Computed values

[PBEsol] Cs2O6IBr [Cm], (001) plane strained biaxially by -2%: strain-induced change in total energy = 2.061 meV/atom, avg. in-plane stress (+ = tension) = -0.728 GPa
[SCAN] Ga2Sc2Mg [P4/mbm], (001) plane strained biaxially by +1.5%: electronic density of states near the Fermi level (within about 0.2 eV) = 0.693 states/eV per atom, avg. in-plane stress (+ = tension) = 0.760 GPa
[PBE] TlReS4 [I41/amd], at 1 GPa: volumetric change = -6.033 %
[HSE06@PBE] Ba2YNbO6 [Fm-3m]: calculated minimum vertical band gap = 4.816 eV [observed: band gap 3.8 eV (powder, diffuse reflectance)]
[r2SCAN] cubic pyrochlore Y2Ge2O7, uniaxial ε_[111] = +2.4%, ε⊥ = 0: calculated bandgap = 3.72 eV
[rev-vdW-DF2] h-ScN [P63/mmc]: cell volume per atom = 13.4 Å³/atom [observed: ScN (Fm-3m): volume 10.94 Å³/atom (diffraction)]
[SevenNet-0 (machine-learned potential)] MgFeCr4O8 [Imm2] (remark: doubtful): cell volume per atom = 11.1 Å³/atom
[PET-OMat-S (machine-learned potential)] Au3PTe4 [I-42m] (remark: without LO-TO splitting): ω_max(Γ) = 219 cm^-1
[PET-OMAD-S (machine-learned potential)] Ti3NbO8 [P2/m], +3% [010]/[001] shear strain: strain-induced change in total energy = 3.158 meV/atom, tangential stress = 3.187 GPa
[PET-OMat-S (machine-learned potential)] zircon-type VLuO4, uniaxially strained by +4.5% along [001]: cell volume per atom = 13.3 Å³/atom [observed: unstrained VLuO4 (I41/amd): volume 12.80 Å³/atom (298 K, diffraction)]
[r2SCAN] VNb2N3 [C2/m]: electronic density of states near the Fermi level (within about 0.4 eV) = 0.256 states/eV per atom
[LDA] ordered Sn0.5Ge0.5C7 [P-4m2], (001) plane strained biaxially by +1%: strain-induced change in total energy = 3.335 meV/atom, avg. in-plane stress (+ = tension) = 7.232 GPa
[PBEsol] PbHgZn6S8 [P3m1]: formation enthalpy = -0.64 eV atom⁻¹
[bond-order (force field)] zinc-blende CdSe [F-43m], +1% uniaxial strain along [110], other dimensions held: strain-induced change in total energy = 0.765 meV/atom, σ (uniaxial, tension positive) = 0.783 GPa
[AM05] Cu6MoTi [Pmm2]: calculated bandgap = 0.00 eV
[AIREBO (force field)] C [Fd-3m], (110) plane strained biaxially by +3%: strain-induced change in total energy = 39.03 meV/atom, avg. in-plane stress (+ = tension) = 34.14 GPa
[PBEsol] PtRbCsCl6 [F-43m], pressurized to 4 GPa (remark: without LO-TO splitting): ω_max(Γ) = 354 cm^-1
[r2SCAN] Hf7Ba2O16 [R-3]: calculated minimum vertical band gap = 4.827 eV
[PBE] Fe9Co7 [Pm-3m], -2.4% uniaxial strain along [110]: theoretical density = 8.340 g/cm³, average nearest-neighbour interatomic distance = 2.434 Å, min. Fe–1NN distance = 2.434 Å, d_max from Fe to its first coordination shell = 2.477 Å, average lateral strain = 0.722 %
[SCAN] Pd3Fe [Pmmm], with the lattice vectors of FeCo3: magnetic moment per atom = 0.97 Bohr magnetons per atom [observed: unstrained Pd3Fe (Pm-3m): saturation moment per atom 1.1 μB (magnetic induction)]
[PBE] MoSeTe, 2D slab, strained +0.5% along both in-plane axes (remark: doubtful): conduction band minimum below the vacuum level = 4.29 eV
[PBEsol] ordered ZnSe0.5Te0.5 [Pm], ordered Pm structure with 44% unlike-atom pairs: cell volume per atom = 25.0 Å³/atom
[r2SCAN] HfMoW2Si5 [Cm]: cell volume per atom = 14.6 Å³/atom
[PBEsol] Au2Rb2I5Cl [Cm], (100) plane strained biaxially by -2% (remark: doubtful: the gap is so narrow that the bands may be inverted): conduction-band effective mass = 0.10 m0
[PET-OMAD-S (machine-learned potential)] BiSbTe3, 2D slab, strained +0.8% along both in-plane axes: strain-induced change in total energy = 0.724 meV/atom, average in-plane stress (tensile positive) = 0.449 N/m
[LDA] InTi [Pm-3m] (remark: doubtful: it includes the strain energy of another functional's geometry): formation enthalpy = -0.06 eV atom⁻¹
[PBE+D3] ordered Ga0.875Al0.125Bi [P-4m2] (remark: doubtful: it includes the strain energy of another functional's geometry): formation enthalpy = 0.02 eV atom⁻¹
[LDA] ordered AlAs0.875Sb0.125 [Pm]: conduction-band effective mass = 0.14 m0
[optB86b-vdW] TaNbWC3 [P3m1], -1% biaxial strain in the (0001) plane: electronic density of states near the Fermi level (within about 0.2 eV) = 0.409 states/eV per atom
[HSE06@PBE] AlN [Fm-3m], +2% biaxial strain in the (111) plane: calculated minimum vertical band gap = 6.328 eV [observed: AlN (F-43m): smallest direct gap 5.93 eV (film, spectroscopic ellipsometry)]
[PBE+D3(BJ)] NbSSe [P-3m1], ordered P-3m1 structure with 10% unlike-atom pairs: cell volume per atom = 19.9 Å³/atom
[PBE] PtPdSbI [P3m1] (remark: doubtful: it relaxed to a cell whose proportions differ from the given one's by over 8%): formation enthalpy = -0.18 eV atom⁻¹